| Compound | Space group | Method | a [angstrom] | Length of lattice vector b [angstrom] | c-axis length [angstrom] | β [degrees] | experiment |
|---|---|---|---|---|---|---|---|
| CsSbS2 | P2_1/c | PBE0 | 7.986 | 9.974 | 7.049 | 100.55 | a = 7.715, c = 7.059 Å (structure determination, on the paper's own axes) |